First-principles data

Ag1 Pd2 Sn1 [P4mm]
functional: DFT (r2SCAN)
formation energy per atom: -0.2 eV/atom

As4 Be1 Cd1 Ge2 [I-4]
functional: DFT-PBEsol
direction-averaged hole mass mh (harmonic mean): 0.083 mₑ
modulus of rigidity (Hill average): 38.40 GPa
Young's modulus (Voigt–Reuss–Hill average): 96.76 GPa
elastic constant C11: 102.1 GPa
elastic constant C12: 49.43 GPa

Cd2 Se3 Zn1 [Cmc21]
functional: DFT (r2SCAN)
formation energy per atom: -0.8 eV/atom

SiGe [P-3m1], +1.5% biaxial strain in the (0001) plane, other dimensions held
functional: hybrid DFT (HSE06)
calculated lowest direct band-gap energy E_dir: 0.603 eV
elastic strain energy: 5.959 meV atom⁻¹
mean in-plane stress (negative in compression): 3.139 GPa

WRh2Cu [I4/mmm]
functional: PET-OMat-S (machine-learned potential)
remark: without LO-TO splitting
highest phonon wavenumber at q = 0 (without LO–TO splitting): 229 cm^-1

Cd1 Hg4 Mg1 Te6 [P3m1]
functional: DFT-PBEsol
minimum optical phonon frequency ω_min at the Γ point (imaginary modes negative): 14.69 cm^-1

Ca4 Fe1 N2 Ni1 Pt2 [I4/mmm], +1.6% biaxial strain in the (001) plane
functional: r2SCAN+rVV10
DOS within ~0.2 eV of EF: 0.247 states/eV per atom
electron spin polarization in an energy window around EF: 58.23 %
highest spin magnetic moment among all atomic sites: 2.201 μ_B

1T-VSe2 [P-3m1], +1.6% biaxial strain in the (0001) plane
functional: r2SCAN+D3(BJ)
atomic volume: 21 Å³ per atom

PtPdIn [C2/m]
functional: HISS
calculated band-gap energy: 0.0 eV

Br2 F2 K1 Rb1 [Cmcm], +3% biaxial strain in the (100) plane, other dimensions held
functional: hybrid DFT (HSE06)
calculated band-gap energy: 3.2 eV

Br2 Cl4 Rb2 Zr1 [I4/mmm], on the lattice of Rb2TiCl4Br2
functional: hybrid DFT (HSE06)
calculated lowest direct band-gap energy E_dir: 4.218 eV
expt.: unstrained Br2 Cl4 Rb2 Zr1 (alloy, Fm-3m): optical gap = 3.78 eV (optical band gap)

Bi2 P2 Sc3 Ti1 [P3m1]
functional: DFT (r2SCAN)
mass density: 6.396 g/cm3
average distance from each atom to its closest neighbor: 2.684 angstrom
a-axis lattice constant: 3.812 angstrom
cell parameter along the c axis: 13.67 angstrom
average Sc-site bond length (3 nearest neighbors): 2.622 angstrom